Task: estimate the BEEF-vdW result for InIrRhZn (P-43m, No. 215).
Answer: volume 15.7 Å³/atom

Task: estimate the DFT (PBEsol) result for HfMoNiTi (P4mm, No. 99).
Answer: volume 15.4 Å³/atom

Task: estimate the EAM (force field) result for TaAg2Cu (P4/mmm) (remark: doubtful: it relaxed to a cell whose proportions differ from the given one's by over 8%).
Answer: volume 16.2 Å³/atom

Task: estimate the DFT (PBEsol) result for Ge2Mn (I4/mcm, No. 140).
Answer: volume 14.1 Å³/atom

Q: What does hybrid DFT (HSE06) give for Mg2Ni10As3P (C2)?
A: The volume is 12.9 Å³/atom.

Q: What does PET-OMat-S (machine-learned potential) give for CuNi (C2/m, No. 12)?
A: The volume is 11.2 Å³/atom.

Task: estimate the DFT (PBEsol) result for CoGe4Pt7 (Pm, No. 6) (remark: doubtful: it relaxed to a cell whose proportions differ from the given one's by over 8%).
Answer: volume 14.7 Å³/atom

Task: estimate the DFT (r2SCAN) result for CuIn5 (I4/mcm).
Answer: volume 23.3 Å³/atom

Q: What does SevenNet-l3i5 (machine-learned potential) give for Mn2V6Zr (C2/m, No. 12)?
A: The volume is 13.8 Å³/atom.

Q: What does hybrid DFT (HSE06) give for Hf2Mg3N6Ti (C2/m, No. 12)?
A: The volume is 10.7 Å³/atom.

Task: estimate the DFT (PBEsol) result for Al3Pd4Zr (R-3m, No. 166).
Answer: volume 15.3 Å³/atom

Task: estimate the DFT (LDA) result for LaYO2Te (I4mm).
Answer: volume 19.6 Å³/atom

Task: estimate the DFT (PBEsol) result for Ti2Ru (Fmmm).
Answer: volume 14.8 Å³/atom

Task: estimate the DFT (PBEsol) result for NiTa (P4/nmm, No. 129).
Answer: volume 14.1 Å³/atom

Q: What does MACE-MPA-0 (machine-learned potential) give for BeMgTe3Zn (P3m1, No. 156)?
A: The volume is 28.8 Å³/atom.

Q: What does DFT (PBEsol) give for Al2As5BGa2 (R3m, No. 160)?
A: The volume is 20.9 Å³/atom.

Q: What does DFT (PBEsol) give for O6TeW (R-3, No. 148) (remark: doubtful: two programs disagree under PBEsol)?
A: The volume is 12.3 Å³/atom.

Task: estimate the DFT (PBEsol) result for AlIrRhW (I4/mmm, No. 139).
Answer: volume 13.9 Å³/atom

Task: estimate the hybrid DFT (HSE06) result for Ag2Ga3La3Ni (P-62m, No. 189).
Answer: volume 22.7 Å³/atom

Task: estimate the r2SCAN+rVV10 result for CoZr3 (Cmcm, No. 63).
Answer: volume 19.6 Å³/atom
In the lab, CoZr3 (Cmcm) shows a volume of 19.83 Å³/atom (diffraction).

Task: estimate the DFT (PBEsol) result for L12 Cu3Pt.
Answer: volume 12.3 Å³/atom

Task: estimate the PET-OMAD-S (machine-learned potential) result for AuPd3Sb8 (R-3, No. 148).
Answer: volume 23.0 Å³/atom

Task: estimate the DFT (PBEsol) result for HgNa2Se4Sn (I-42m, No. 121).
Answer: volume 24.8 Å³/atom

Q: What does r2SCAN+rVV10 give for Ti3Cu2O (P4132)?
A: The volume is 12.4 Å³/atom.

Q: What does DFT (r2SCAN) give for GaMnNiV (F-43m, No. 216)?
A: The volume is 11.8 Å³/atom.

Task: estimate the DFT (PBEsol) result for lithium azide (LiN3) (C2/m).
Answer: volume 10.6 Å³/atom

Q: What does DFT (PBEsol) give for Cd2MgS4Zn (P-42m, No. 111)?
A: The volume is 22.7 Å³/atom.

Q: What does r2SCAN+rVV10 give for full-Heusler Ni2SnTi?
A: The volume is 13.8 Å³/atom.
Experiment gives Ni2SnTi (Fm-3m) a volume of 14.11 Å³/atom (diffraction).

Task: estimate the DFT (r2SCAN) result for Zr3Ti2N5 (I4/mmm).
Answer: volume 11.2 Å³/atom

Task: estimate the PET-MAD-S 1.6 (machine-learned potential) result for Cu2Ti3 (I4/mmm, No. 139).
Answer: volume 14.8 Å³/atom

Task: estimate the hybrid DFT (HSE06) result for Bi2Cs2HgRb2 (R-3m, No. 166).
Answer: volume 56.1 Å³/atom

Task: estimate the hybrid DFT (HSE06) result for MoSe2 (Pa-3, No. 205).
Answer: volume 20.6 Å³/atom